Calculated properties

Compound & Symmetry & Case & Functional & Remark & Result & experiment \\
\hline
tetragonal Ag1 Pd5 Te1 & P4/mmm, no. 123 & - & HISS & - & calculated bandgap 0.00 eV & - \\
hexagonal H1 In1 P1 Rb1 & P6_3mc, no. 186 & - & PBEsol & - & calculated lowest direct bandgap 1.297 eV & - \\
InGaAlAs3 & Imm2 & - & LDA & - & volume per atom 23.9 Å³ per atom & - \\
trigonal Ba1 Ga2 La1 Pd2 & P-3m1, no. 164 & - & optB88-vdW & - & electronic DOS in a window of about ±0.2 eV centered on the Fermi energy 0.768 states/eV per atom & - \\
L12 Pt3In & - & - & MS-B86bl & - & volume per atom 15.9 Å³ per atom & volume = 15.86 Å³/atom (diffraction) \\
hexagonal Y2O3 & P-3m1, no. 164 & +2.4% (0001) biaxial strain & r2SCAN & - & min. optical phonon freq. at Γ (imag. as negative) 140.5 1/cm; average high-frequency dielectric constant 4.135; static refractive index n(0) averaged over directions 2.033; birefringence (ne − no) -0.027 & unstrained Y2O3 (Ia-3): electronic permittivity = 3.7 (from n squared), refractive index = 1.87 (at 5000 nm) \\
orthorhombic ordered GaAs0.5Sb0.5 & Pmn2_1, no. 31 & - & PBEsol & without LO-TO splitting & highest optical phonon frequency at Γ 254 1/cm & - \\
GaTe & R-3m & +1.5% uniaxial strain along [11-20] & rev-vdW-DF2 & - & electronic DOS in a window of about ±0.2 eV centered on the Fermi energy 0.018 states/eV per atom & - \\
tetragonal Ag1 Pt1 Ti1 & P4/nmm, no. 129 & - & N12 & - & enthalpy of formation -0.48 eV/atom & - \\
monoclinic Bi2 Cl1 In1 Te4 & C2/m, no. 12 & - & PBEsol & - & compression modulus 23 GPa & - \\
trigonal Mg2 S3 Te1 Zn2 & P3m1, no. 156 & - & LDA & - & volume per atom 22.2 Å³ per atom & - \\
AuSnSb2 & Cmmm & - & PET-OMat-S (machine-learned potential) & - & G_VRH 12.38 GPa; Hill-averaged Young's modulus 34.50 GPa; Poisson's ratio (Voigt–Reuss–Hill average) 0.393; aggregate compressional wave velocity VP 2.845 km s⁻¹; shear sound speed (polycrystalline) 1.193 km s⁻¹; Debye temperature ΘD from the average sound velocity 134.4 K & - \\
GaSbO4 & F-43m & - & r2SCAN & - & static dielectric constant κ 5.5 & - \\
hexagonal Br2 I1 Li1 & P6_3/mmc, no. 194 & uniaxial [1-100] strain of +2% & LDA (VWN) & - & calculated bandgap 0.57 eV & - \\
orthorhombic Hf3 N4 W1 & Cmmm, no. 65 & - & HISS & - & volume per atom 11.1 Å³ per atom & - \\
Ag2AuGaF6 & C2/m & - & LDA & - & volume per atom 12.8 Å³ per atom & - \\
rhombohedral Hg1 In1 P1 Se1 & R3m, no. 160 & - & WC & - & volume per atom 27.0 Å³ per atom & - \\
trigonal Pt2 S2 Se4 Ta1 & P3m1, no. 156 & - & rev-vdW-DF2 & - & electronic DOS in a window of about ±0.2 eV centered on the Fermi energy 0.272 states/eV per atom & - \\
monoclinic O4 Sc1 Y1 & Cm, no. 8 & +2% biaxial (010) strain at constant perpendicular cell length & r2SCAN+D3(BJ)-ATM & - & calculated bandgap 3.95 eV & - \\
rhombohedral Ag1 Cl5 K4 & R-3m, no. 166 & - & LDA & - & enthalpy of formation -1.79 eV/atom & - \\
wolframite-type NiMoO4 & - & uniaxially strained by +2.4% along [100], zero transverse strain & PBEsol & not the ground state & total magnetic moment per atom 0.33 μB/atom & - \\
orthorhombic Hf1 N1 Sc2 & Immm, no. 71 & - & PBEsol & - & compression modulus 107 GPa & - \\
elpasolite Cs2LiLaCl6 & - & - & DD-RSH-CAM & - & calculated bandgap 8.23 eV & - \\
rhombohedral As1 Ga3 In1 P3 & R3m, no. 160 & - & PBEsol & - & volume per atom 22.0 Å³ per atom & - \\
orthorhombic Al2 Ga1 P3 & Immm, no. 71 & - & WC & doubtful: it includes the strain energy of another functional's geometry & enthalpy of formation -0.27 eV/atom & - \\
monoclinic Hf2 La2 O7 & C2/m, no. 12 & - & MACE-MPA-0 (machine-learned potential) & - & volume per atom 18.4 Å³ per atom & - \\
cubic Al1 Cu1 Ir1 Ti1 & F-43m, no. 216 & - & r2SCAN & - & electronic DOS in a window of about ±0.2 eV centered on the Fermi energy 0.779 states/eV per atom; average Fermi velocity 2.977 10⁵ m/s; ħω_p (directional average) 3.915 eV; product of resistivity and electron mean free path, averaged over directions 10.62 10⁻¹⁶ Ω m² & - \\
BaSrCdBr6 & Imm2 & - & vdW-DF2 & - & electron effective mass 0.45 m_e & - \\
monoclinic ordered Sc0.5In0.5N & P2/m, no. 10 & - & PBEsol & - & volume per atom 11.9 Å³ per atom & - \\
tetragonal ordered Sc0.5Al0.5N & P4/mmm, no. 123 & - & HSE06 & - & calculated lowest direct bandgap 1.808 eV & - \\
orthorhombic C2 La5 Si1 Sn1 Y1 & Immm, no. 71 & - & PET-MAD-S 1.6 (machine-learned potential) & - & volume per atom 26.5 Å³ per atom & - \\
tetragonal Fe1 Mn2 Pt1 & P4/mmm, no. 123 & - & PET-OMat-S (machine-learned potential) & - & min. optical phonon freq. at Γ (imag. as negative) 109.8 1/cm & - \\